ordered Cd₀.₂₅Hg₀.₅Zn₀.₂₅Te (Amm2) by PBEsol => V/N 32.7 Å3/atom
CaZnSn (P4/nmm) by r2SCAN => V/N 24.5 Å3/atom [expt.: CaZnSn (P63mc): volume = 23.86 Å³/atom (diffraction)]
RbAlTe₂ (I4/mcm) by r2SCAN => V/N 34.9 Å3/atom
Lu4S3O4 (Amm2) by MACE-MPA-0+D3(BJ) (machine-learned potential) => V/N 15.5 Å3/atom
Rb₂HOCl (P2₁/m) by LDA => V/N 21.7 Å3/atom
Hf₂PtS₄Se₂ (C2/m) by HSE06+D3(BJ) => V/N 21.0 Å3/atom
LaBiAl₂O₆ (Imm2), -3% uniaxial deformation along [100] by HSE06 => V/N 10.7 Å3/atom
TiNiIn (P6₃/mmc) by LDA => V/N 14.8 Å3/atom
Hf₂Pb (I4/mcm) by r²SCAN+rVV10 => V/N 22.7 Å3/atom
ScBiO₃ (Cc), +3% (001) biaxial strain by PBE0 => V/N 14.4 Å3/atom [expt.: unstrained ScBiO3 (C2): volume = 13.73 Å³/atom (diffraction)]
Zr₂RuRh (Fm3̄m) by r2SCAN => V/N 17.5 Å3/atom
HfRuCoZn (F-43m) by PBEsol => V/N 14.0 Å3/atom
ordered AuIn₀.₅Ga₀.₅SeTe (C2) by r2SCAN => V/N 29.0 Å3/atom
InB₃N₄ (P4̄3m), at 3 GPa by r2SCAN => V/N 8.0 Å3/atom
LuAgO (P4/nmm) by HSE06 => V/N 17.9 Å3/atom
Al₃B₂As₅ (R3m) by SevenNet-l3i5 (machine-learned potential) => V/N 19.5 Å3/atom
Ca₃YLu₂Ni₆ (Cmmm) by HSE12 => V/N 19.4 Å3/atom
SrPt3Zn2 (P6/mmm) by SevenNet-0 (machine-learned potential) => V/N 18.7 Å3/atom
Nb3Mo2Pd (P4/mmm) by PBEsol => V/N 16.3 Å3/atom
CoNiCuAl₃ (Amm2) by MACE-MPA-0 (machine-learned potential) => V/N 12.5 Å3/atom
NaInSe₂ (R3m) by LDA => V/N 23.2 Å3/atom [expt.: NaInSe2 (R-3m): volume = 23.79 Å³/atom (diffraction)]
VNb₂C₂ (Immm) by MS1 => V/N 12.1 Å3/atom
Ag₈SF₆ (R3̄), +1.5% (101̄0) biaxial strain by r²SCANh+SOC => V/N 16.0 Å3/atom
B₂PAs (I4̄2d), +0.8% (100) biaxial strain by PBEsol => V/N 12.7 Å3/atom
LuWO₄ (P2/c) by BEEF-vdW => V/N 12.4 Å3/atom
Pb₃ZnSTe₃ (R3m) by r2SCAN (remark: doubtful: the cell's symmetry or starting geometry may have kept it from a lower structure) => V/N 29.7 Å3/atom
ScNiGe (P6̄2m) by PBEsol => V/N 15.0 Å3/atom
Li₂O (Pnma), +1.2% (001) biaxial strain by r2SCAN => V/N 7.7 Å3/atom [expt.: unstrained Li2O (Fm-3m): volume = 8.26 Å³/atom (diffraction)]
Tl₂TeSeO₆F₂ (Pm) by PBEsol => V/N 16.6 Å3/atom
HfAg5 (P4/mmm), +2% biaxial strain in the (001) plane by mBEEF => V/N 18.1 Å3/atom
PtSi₂ (Pnnm) by optB88-vdW => V/N 16.5 Å3/atom
ScAgCuIn (F4̄3m) by r2SCAN => V/N 17.7 Å3/atom